Computed values

Q: What does LDA give for V4W (11-20) [R-3m, No. 166] (8.5 Å thick)?
A: The calculated band gap is 0.00 eV.

Measurements on bulk AgAlO2 (β, cristobalite type) find a band gap of 2.95 eV.
Q: What does LDA give for AgAlO2 (110) [I-42d, No. 122] (7.0 Å thick)?
A: The calculated band gap is 1.29 eV.

Q: What does HISS give for Al6PAs5 (100) [C2, No. 5] (17.9 Å thick)?
A: The calculated band gap is 1.94 eV.

Task: estimate the HSE result for Sc3CuO6 [P-1].
Answer: calculated band gap 2.19 eV

Q: What does HISS give for Cs2TeCl4Br2 (100) [I4/mmm, No. 139] (7.5 Å thick)?
A: The calculated band gap is 3.69 eV.

In experiments on bulk CrB2 (P6/mmm), the band gap is 0 eV (a metal, no gap).
Task: estimate the r2SCAN+rVV10 result for the (11-20) surface of AlB2-type CrB2 [P6/mmm] (4.4 Å film).
Answer: calculated band gap 0.00 eV

Q: What does GGA-PBEsol give for the (110) surface of MoCr [Fd-3m] (8.5 Å film)?
A: The calculated band gap is 0.00 eV.

Q: What does HSE give for TiPd2Au4 (100) [C2/m, No. 12] (13.5 Å thick)?
A: The calculated band gap is 0.00 eV.